Simulation summary

| crystal | space group | method | remark | result | measured |
|---|---|---|---|---|---|
| hexagonal lanthanum oxide | - | revPBE+D3 | - | cell volume per atom 16.3 A^3/atom | La2O3 (Ia-3): volume = 18.62 Å³/atom (diffraction) |
| orthorhombic PbCuAsS$_3$ | Pmn2$_1$, #31 | HSE06, corrected for spin-orbit coupling | - | calculated energy band gap 1.32 eV | band gap = 1.31 eV (orthorhombic) |
| C54 titanium disilicide | - | MS2 | - | formation energy -0.45 eV atom⁻¹ | formation enthalpy = -171 kJ/mol (solute-solvent drop calorimetry) |
| TlInP2Se6 | P-1 | B3LYP | it relaxed far from the starting structure | lattice constant a 6.695 Å; lattice parameter b 8.798 Å; cell length c 13.134 Å; angle between the b and c axes 107.86 degrees; angle between the a and c axes 98.71 degrees; γ 98.73 degrees | - |
| α-zirconium monosilicide | - | DFT (r2SCAN) | - | lattice constant a 7.010 Å; lattice parameter b 3.788 Å; cell length c 5.314 Å | a = 6.968, b = 3.778, c = 5.291 Å (diffraction, on the paper's own axes) |
| zinc-blende aluminum arsenide | - | r²SCAN+rVV10 | - | cohesive energy (E$_c$) 4.01 eV atom⁻¹ | cohesive energy = 178 kcal/mol, or 3.86 eV per atom (four-coordinate structure) |
| tetragonal CeC2 | I4/mmm | OFR2 | - | formation energy -0.29 eV atom⁻¹ | formation enthalpy = -97.1 kJ/mol (tetragonal, 298 K) |
| NbSe3 | P21/m | LAK | - | stiffness matrix element C33 52.5 GPa; stiffness matrix element C44 26.7 GPa; stiffness matrix element C66 11.1 GPa | - |